First-principles data

compound & symmetry & measured & method & result \\
\hline
Zr4CoNi & I422 & - & DFT-r2SCAN & unit-cell parameter a 6.384 Å; c 5.366 Å; ρ 7.327 g/cc; average nearest-neighbor distance ⟨d$_{NN}$⟩ 2.714 Å; mean separation ⟨d⟩ between nickel and its 10 closest neighbors 2.720 Å \\
hafnium mononitride (HfN) & P6$_{3}$/mmc & HfN (Fm-3m): volume = 11.53 Å³/atom (diffraction) & DFT-PBEsol & volume 11.4 A^3/atom \\
Al3 Si1 Ta2 & Fmmm & - & DFT-PBEsol & density of states N(E) averaged over approximately E$_{F}$ ± 0.2 eV 0.322 states/eV per atom \\
ordered InP$_{0.25}$Sb$_{0.75}$ & R3m & - & DFT-r2SCAN & unit-cell parameter a 4.523 Å; c 44.38 Å; ρ 5.420 g/cc; average nearest-neighbor distance ⟨d$_{NN}$⟩ 2.729 Å \\